| compound | symmetry | case | functional | remark | result | expt. |
|---|---|---|---|---|---|---|
| zircon lutetium vanadate | - | single point on the r2SCAN geometry | r²SCAN with independent particles and HSE06's gap, where absorption reaches 1 per μm | - | calculated optical gap 4.75 eV | band gap 3.76 eV (optical absorption) |
| Heusler MnRh2Ge | Fm-3m | - | PET-OMat (a learned potential that was trained on PBE), at its own relaxed structure and not DFT's | - | heat of formation -0.41 eV/atom | - |
| chalcopyrite ZnSnP2 | I-42d | - | LAK | - | single-crystal elastic constant C33 114 GPa; single-crystal elastic constant C44 56.4 GPa; single-crystal elastic constant C66 57.0 GPa | - |
| monoclinic VNaSi2O6 | C2/c | - | RPBE | - | incompressibility 106 GPa | bulk modulus 114.7 GPa (single crystal, single-crystal XRD in diamond-anvil cell to 11 GPa) |
| cubic ZnLi2Ge | F-43m | - | revPBE | - | mean atomic volume 15.2 Å³/atom | volume 14.28 Å³/atom (diffraction) |
| skutterudite Ru4PrP12 | - | - | LAK | 4f moments left out | magnetic moment 0.00 μB per atom | - |
| ilmenite sodium metabismuthate | - | single point on the r2SCAN geometry | LC-ωPBE | - | calculated band gap 7.67 eV | band gap 2.6 eV |
| perovskite KZnF3 | Pm-3m | - | BLYP | - | calculated band gap 3.70 eV | - |
| ilmenite-type nickel titanium trioxide | - | - | PBE0 | - | unit-cell parameter a 5.021 Å; lattice parameter c 13.784 Å | a = 5.031, c = 13.788 Å (ilmenite, 298 K) |
| CdI2-type manganous iodide | - | - | DFT-PBEsol | - | unit-cell parameter a 4.052 Å; lattice parameter c 6.884 Å | a = 4.16, c = 6.82 Å (CdI2 type) |
| CrS | C2/c | - | optB86b-vdW | in its own antiferromagnetic order | magnetic moment 0.00 μB per atom | - |
| CaTa2O6 | Pnma | - | PBE+D3 | - | mean atomic volume 12.5 Å³/atom | volume 12.41 Å³/atom (diffraction) |
| Ba3V2O8 | R-3m | - | DFT-r2SCAN | - | NAC-corrected ω_max at Γ 936 1/cm | - |
| wolframite-type MgWO4 | P2/c | - | r²SCAN+D3, under hydrostatic pressure | - | incompressibility 153 GPa | bulk modulus 160 GPa (wolframite, powder, high-pressure x-ray diffraction) |
| cristobalite-type boron orthophosphate | - | - | B3LYP | - | calculated band gap 9.59 eV | - |
| monoclinic PbAg7P3S12 | P21/c | - | BLYP | it relaxed far from the starting structure | unit-cell parameter a 11.294 Å; length of lattice vector b 10.565 Å; lattice parameter c 22.968 Å; β angle 120.37 degrees | - |
| C40 tantalum disilicide | - | - | DFT-r2SCAN | - | unit-cell parameter a 4.781 Å; lattice parameter c 6.556 Å | a = 4.778, c = 6.558 Å (CrSi2 type) |
| orthorhombic osmium diboride | Pmmn | - | rVV10 | - | mean atomic volume 9.4 Å³/atom | volume 9.14 Å³/atom (diffraction) |
| hexagonal Hg3AsS4Cl | P63mc | - | vdW-DF-cx | - | unit-cell parameter a 7.477 Å; lattice parameter c 8.855 Å | a = 7.451, c = 9.003 Å (hexagonal) |
| Heusler SnTiPd2 | Fm-3m | - | revPBE | - | magnetic moment 0.00 μB per atom | - |
| B2 AgSc | Pm-3m | - | SCAN | - | unit-cell parameter a 3.393 Å | a = 3.412 Å (experimental lattice constant quoted from earlier work) |
| hexagonal WC | P-6m2 | - | DFT-HSE06 | - | polycrystalline shear modulus G 320 GPa; polycrystalline Young's modulus E 767 GPa; ν (polycrystalline) 0.200; single-crystal elastic constant C11 784 GPa; single-crystal elastic constant C12 257 GPa; single-crystal elastic constant C13 177 GPa | shear modulus 274 GPa (δ-WC, hexagonal), Young's modulus 717 GPa, Poisson's ratio 0.22 (hexagonal), C11 720 GPa (single crystal), C12 254 GPa (single crystal, ultrasonic pulse-echo), C13 267 GPa (single crystal) |
| triclinic Ag2KSbS3 | P-1 | - | PBE+D3 | - | mean atomic volume 23.9 Å³/atom | volume 24.70 Å³/atom (293 K, diffraction) |
| alpha-tungsten monoboride | - | - | revTPSS | - | unit-cell parameter a 3.119 Å; lattice parameter c 16.842 Å | a = 3.115, c = 16.93 Å (α, MoB type) |